DFT results

[r2SCAN] tetragonal Ca3PbF8 [P4/mmm], point defect F_i^0, 24-site supercell: total magnetization of the cell = 1 Bohr magnetons, largest on-site spin moment = 0.185 Bohr magnetons
[PBE] tetragonal lanthanum orthoniobate [I4_1/a], (001) surface plane, 8.8 Å slab: surface energy γ = 0.62 J m⁻²
[PBE] Al4SiO8 [C2/m], (001) surface, 7.4 Å film: computed band gap = 2.34 eV; vs observed: bulk Al4SiO8 (mullite, Pbam): band gap 7.7 eV (single crystal, 2:1-mullite)
[rVV10] orthorhombic germanium(II) sulfide [Pnma], two-dimensional structure, 3 monolayers: E_vac − E_VBM = 5.12 eV; vs observed: GeS (orthorhombic (GeS-type, Pnma)): ionisation energy 5.7 eV (photoemission)